Simulation summary

At the G0W0 with spin-orbit coupling level, Ti₃CaSr₂O₉ (P4/mmm, #123) shows a computed electronic band gap of 3.68 eV.
At the r²SCAN level, arsenic pentaselenide (Fdd2, #43) shows a mean atomic volume of 33.3 Å³/atom.
According to r²SCAN, PtCr₃ (Pm3̄n, #223) has a G of 94 GPa and a Young modulus of 224 GPa.
At the r²SCAN level, ULiO₃ (R3c, #161) shows a magnetic moment of 0.00 Bohr magnetons per atom.
According to r²SCAN, Ga₃Nb₅ (I4/mcm, #140) (no spin) has a computed electronic band gap of 0.00 eV. In experiments on Ga3Nb5 (tetragonal, I4/mcm), the band gap is 0 eV (a metal, no gap).
According to r²SCAN, GePN₃ (P2₁, #4) has a density of 4.05 g/cm³, a ΔE vs. competing phases of 24 meV/atom and a cohesive energy per atom of 4.60 eV/atom.
At the the RPA on formation and cohesion (on r2SCAN's orbitals) level, zinc-blende cadmium sulphide shows a formation energy E_f at the RPA level of -0.78 eV/atom and an atomisation energy per atom within the random phase approximation (RPA) of 2.66 eV/atom. Measurements on it find a formation enthalpy of -147.6 kJ/mol (powder, 298 K, oxide melt drop solution calorimetry). Measurements on CdS (P63mc) find a cohesive energy of 538 kJ/mol (heats of formation).
At the r²SCAN level, Dy2IrGa3 (P63/mmc) shows a heat of formation of -0.84 eV/atom.
According to r²SCAN, rutile TiO2 (P42/mnm) has a heat of formation of -3.31 eV/atom. In the lab, it shows a formation enthalpy of -945 kJ/mol (rutile, 298 K).
According to r²SCAN, Pd₄Ca₃P₄ (Pmmm, #47) has a mean atomic volume of 18.2 Å³/atom.
According to r²SCAN, AlFe₈Sc₃ (R3m, #160) (remark: the magnetic order is undecided) has a largest site-resolved magnetic moment of 2.59 μB, a magnetization of 0.00 T, a spin polarization ratio at the Fermi energy (absolute value) of 0.00 % and a lowest energy among non-FM spin configurations, referenced to FM of -1 meV per magnetic atom.
According to HSE06, Ba3(BO3)2 (R-3c) has a computed electronic band gap of 6.02 eV.
According to r²SCAN, Mg2In (P-62m) has a B0 of 46 GPa.
At the r²SCAN level, ReNa₅O₆ (C2/m, #12) shows a B0 of 65 GPa.
At the r²SCAN level, Pt₅B₂ (C2/c, #15) shows an upper edge of the occupied d band of -1.26 eV.
According to derived from diffusion Monte Carlo on cohesion (with LDA's fixed nodes) and from the RPA on formation and cohesion (on r2SCAN's orbitals), ReO3-type aluminium fluoride has a cohesive energy missed by the RPA of 0.28 eV/atom.
At the the RPA on formation and cohesion (on r2SCAN's orbitals) level, Li₃P₁₁ (Cm, #8) shows an atomisation energy per atom within the random phase approximation (RPA) of 3.25 eV/atom and a formation energy E_f at the RPA level of -0.32 eV/atom.
At the G0W0@r2SCAN level, BGSe (Pc, #7) shows a computed minimum direct gap minus fundamental gap from G0W0, excluding exciton binding of 0.00 eV.
According to r2SCAN+rVV10, MgSiAsP (I2₁2₁2₁, #24) has a B0 of 73 GPa.
According to GGA-PBEsol, Rh₃LaB₂ (P6/mmm, #191) (compare: mixture) has a volume calculated with the PBEsol functional of 13.34 Å³/atom and a PBEsol formation energy of -0.699 eV/atom. Experiment gives it a volume of 13.63 Å³/atom (diffraction).
At the r2SCAN+rVV10 level, a PdSbO₄(010) slab (Cmmm, #65) shows a surface energy γ of 0.62 J/m².
At the r2SCAN+rVV10 level, SnLiS₂ (R3̄m, #166) shows a B0 of 54 GPa.
According to r²SCAN, the (11-22) surface of Pr5Sn3 (P63/mcm) has a vacuum work function of 3.21 eV.
At the rev-vdW-DF2 level, Br₃Cl (Amm2, #38) shows a density of 3.81 g/cm³ and a ΔE vs. competing phases of -4 meV/atom.